GGA-PBEsol run on NiPdMn2, thin film exposing the (110) face, around 8 Å in thickness, indices relative to the ordered structure's axes, outermost Mn exchanged for Co finished: computed E_gap = 0.00 eV
GGA-PBEsol run on SnZnPb6Se3Te5 in Amm2 finished: computed E_gap = 0.00 eV
HSE03 run on ZrCaO3 in I4/mcm finished: computed E_gap = 5.09 eV
GGA-PBEsol run on PaSb2 in P4/nmm finished: computed E_gap = 0.00 eV
PBE+D3(BJ) run on Sn4Cu in Ccce finished: computed E_gap = 0.00 eV
HSE06@PBE run on MoZrLi2O6 (11-20) surface in R-3, 7.6 Å thick film finished: computed E_gap = 3.86 eV
HSE06@PBE run on wurtzite GaN (10-10) surface in P63mc, 8.3 Å thick film finished: computed E_gap = 2.84 eV [expt.: bulk GaN (hexagonal, P63mc): band gap = 3.4 eV]
GGA-PBEsol run on ilmenite-type LiTaO3 in R-3 finished: computed E_gap = 4.35 eV [expt.: LiTaO3 (R3c): band gap = 4.8 eV (powder, UV-vis diffuse reflectance)]
GGA-PBEsol run on ordered TiSn0.5Si1.5O6 in P1 finished: computed E_gap = 3.67 eV
HSE06@PBE run on SnSi5 in Imm2, (010) surface, 17.8 Å film, hydrogen-capped finished: computed E_gap = 1.13 eV
r²SCAN run on 2H-SiC (10-10) surface in P63mc, hydrogen-terminated film, 8.0 Å thick finished: computed E_gap = 3.38 eV [expt.: bulk SiC (2H, P63mc): band gap = 3.2 eV]
PBE0 run on GaIn2ScO6 in R3 finished: computed E_gap = 4.69 eV
GGA-PBEsol run on CV2, (10-10) film, about 10 Å thick finished: computed E_gap = 0.00 eV
TPSS run on MgNa2Cl4 in Pbam finished: computed E_gap = 5.50 eV
HSE06@PBE run on SnPbS2 (010) surface in Amm2, 10.2 Å thick film finished: computed E_gap = 1.53 eV [expt.: bulk SnPbS2 (Pnma): optical gap = 1.05 eV]
HSE06@PBE run on B1 MgO (001) surface, 8.5 Å thick film finished: computed E_gap = 5.05 eV [expt.: bulk MgO (rock salt, Fm-3m): band gap = 7.7 eV]
r²SCAN run on ilmenite-type ZnGeO3 (11-20) surface, 10.0 Å thick film (remark: doubtful: the cells may differ in a second way, such as a distortion that only some of them made, so their differences needn't come from the stated change) finished: computed E_gap = 2.47 eV
GGA-PBEsol run on CuCoTe4 (001) surface in P21/c, 6.3 Å thick film finished: computed E_gap = 0.00 eV
HSEsol run on chalcopyrite CuInSe2 in I-42d, (110) surface, 8.2 Å film finished: computed E_gap = 1.53 eV [expt.: bulk CuInSe2 (chalcopyrite, I-42d): band gap = 1.04 eV]
GGA-PBE run on Ga2Y (11-20) surface in P6/mmm, 4.2 Å thick film finished: computed E_gap = 0.00 eV [expt.: bulk Ga2Y (C32, P6/mmm): band gap = 0 eV (a metal, no gap)]
HSE run on ordered In0.5Ga0.5P0.5As0.5 in P3m1 finished: computed E_gap = 0.46 eV
GGA-PBEsol run on ordered Ga0.2Al0.8As (100) surface in Imm2, 4.0 Å thick film finished: computed E_gap = 1.83 eV
GGA-PBE run on SnCdSb2 (11-20) surface in R3m, 9.4 Å thick film (remark: doubtful: the gap is so narrow that the bands may be crossed or inverted) finished: computed E_gap = 0.11 eV
HSE06@PBE run on alpha-CdSO4 (100) surface, 6.5 Å thick film finished: computed E_gap = 4.87 eV
r²SCAN run on Zr4C3N in R-3m, (11-20) surface, 8.3 Å film finished: computed E_gap = 0.00 eV
HSE06@PBE run on ordered Sn0.5Ge0.5S0.5Se0.5 in Pmc21 finished: computed E_gap = 0.97 eV
HSE06@PBE run on SnHf3Ge2Si2O16 in P1 finished: computed E_gap = 5.45 eV
PBE0@PBE run on ZrHf2S6 in C2/m finished: computed E_gap = 2.31 eV
HSE06@PBE run on ZnGeN2 in P21/c finished: computed E_gap = 2.93 eV [expt.: ZnGeN2 (Pna21): band gap = 3.4 eV (photoluminescence)]
GGA-PBEsol run on monoclinic Ga2O3 finished: computed E_gap = 1.79 eV [expt.: band gap = 4.9 eV (direct)]
RPBE run on BiAsO4 (001) surface in I41/a, 8.9 Å thick film finished: computed E_gap = 2.56 eV
r2SCAN+rVV10 run on ordered NbS0.5TeSe0.5, two-dimensional structure finished: computed E_gap = 0.00 eV